| Compound | Symmetry | System | experiment | Method | Remark | Result |
|---|---|---|---|---|---|---|
| GaTaO4 | C2/m | (110) surface, 7.2 Å film | bulk GaTaO4 (P2/c): band gap 4.61 eV (powder, diffuse reflectance) | HSE12s | - | theoretical bandgap energy 5.63 eV |
| Mg3Pt12Ag | P4/mmm | neutral Mg-on-Pt antisite (site 3 of 5), 32-atom cell | - | DFT-PBEsol | - | DOS within ~0.4 eV of E_F 0.732 states/eV per atom |
| BiMnSe3 (bismuth manganese selenide) | P2_1/m, #11 | (0 1 0) slab, film 3.6 angstroms in thickness | - | PBEsol+DMFT | - | max. long-lived d moment (PM state) 3.568 μB; max. d-shell μ_inst 3.750 μB |
| Na2LiScCl6 (sodium lithium scandium chloride) | R3, #146 | neutral Li antisite on the Sc site, cell size N_atoms = 40 | - | hybrid DFT (HSE06) | - | theoretical energy gap between occupied and unoccupied states 2.464 eV |
| B5As3Sb2 | C2, #5 | - | - | hybrid DFT (HSE06) | doubtful: it includes the strain energy of another functional's geometry | ΔH_f 0.09 eV per atom |
| YZrN2 | P4/mmm | In substituting for Y, 1 in 8 | - | DFT (r2SCAN) | - | unit-cell edge length a 3.335 angstrom; unit-cell parameter c 4.708 angstrom; average bond length at the dopant site (6 nearest neighbors) 2.333 angstrom; relative change in volume per atom -0.783 % |
| intermetallic V6Mo(11-20) slab | R-3, #148 | film 5.6 angstroms in thickness | - | DFT (r2SCAN) | - | surface formation energy 3.16 J/m2 |
| MnGaGe (manganese gallium germanide) | I4/mmm, #139 | (0 0 1) slab, film 17.2 angstroms in thickness | - | hybrid DFT (HSE06) | - | DOS within ~0.2 eV of E_F 0.307 states/eV per atom; spin polarization near the Fermi level -13.40 %; largest single-site spin moment (m_max) 3.650 μB |
| Cd4Mg2S3Se3 | P3m1, #156 | neutral O interstitial defect, cell size N_atoms = 36 | - | hybrid DFT (HSE06) | - | theoretical maximum bandgap in the neighbourhood of the Fermi energy 1.986 eV; theoretical energy gap between occupied and unoccupied states 1.986 eV |
| CsAgTeS3 | P21/c | Sb substituting for S (site 3 of 3), 1 in 12 | - | DFT (r2SCAN) | - | total spin magnetic moment of the cell 1 μB; largest single-site spin moment (m_max) 0.312 μB |
| Ga4NPAs2 | Amm2, #38 | neutral As antisite on the Ga site (next to 2 As and 2 P), 32-atom simulation cell, with respect to the elemental phases | - | r²SCAN+D4 | - | formation energy 1.62 eV |
| intermetallic VPd(0 0 1) slab | P4/nmm, #129 | film 11.9 angstroms in thickness | - | DFT (LDA) | doubtful | DOS within ~0.2 eV of E_F 1.275 states/eV per atom |
| SnO2 (tin(IV) oxide) | P-3m1, #164 | isolated sheet, thickness of 2 layers | bulk SnO2 (phase not stated): band gap 3.6 eV (macroscopic bulk) | HSE06@PBE | - | theoretical bandgap energy 4.04 eV |
| MnGaB | Cmmm | (110) surface, 11.1 Å film | - | HISS | doubtful | E_vac − E_F 4.45 eV |
| Cs2TcBr6 (cesium technetium bromide) | Fm-3m, #225 | (1 1 1) slab, film 12.1 angstroms in thickness | - | MACE-MPA-0 (machine-learned potential) | - | surface formation energy 0.06 J/m2 |
| HgRbF2Br(1 1 0) slab | P2_1/m, #11 | film 3.9 angstroms in thickness | - | HISS | - | theoretical lowest direct band-gap energy E_dir 5.153 eV |
| Ta3Ru4Al | P4/mmm | (110) surface, 6.5 Å film | - | DFT (r2SCAN) | - | E_vac − E_F 4.70 eV |
| Mg2ZnV2O8 (magnesium zinc vanadium oxide) | C2/m, #12 | - | - | PET-OMAD-S+D3(BJ) (machine-learned potential) | - | cell volume per atom 10.7 Å³/atom |
| intermetallic Pd2AuAgSn4 | P-3m1, #164 | neutral C interstitial defect, 32-atom simulation cell, with respect to the elemental phases | - | DFT-PBEsol | doubtful | formation energy 3.80 eV |
| TmVO4 (thulium orthovanadate) | I4_1/amd, #141 | (1 1 0) slab, film 5.0 angstroms in thickness | - | PET-OMat-S (machine-learned potential) | - | surface formation energy 0.71 J/m2 |
| intermetallic CaYPt2(1 1 0) slab | Fm-3m, #225 | film 12.1 angstroms in thickness | - | DFT (r2SCAN) | - | mean distance to the closest neighbouring atom 2.902 angstrom; vertical distance between the film's topmost and bottommost nuclei 10.26 angstrom; minimum nearest-neighbour distance 2.837 angstrom |
| MnP-type platinum monosilicide | - | - | - | DFT-PBEsol | - | DOS within ~0.4 eV of E_F 0.248 states/eV per atom; G_H 75.04 GPa; modulus of elasticity (Hill average) 199.7 GPa; polycrystalline Poisson's ratio ν (Hill average) 0.330; longitudinal wave velocity of the polycrystalline aggregate 4.878 km/s; transverse wave speed c_T in a polycrystalline solid 2.456 km/s |
| Cs2MoF6 (cesium molybdenum fluoride) | P-3m1, #164 | Ba atom occupying a Cs lattice site, 1 in every 6 substituted | - | r²SCAN+D3(BJ) | doubtful: the cell's symmetry or starting geometry may have kept it from a lower structure | largest single-site spin moment (m_max) 1.479 μB |
| ZrAuZn2 | Fm-3m | - | - | PET-OMAD-S (machine-learned potential) | - | ΔH_f -0.37 eV per atom |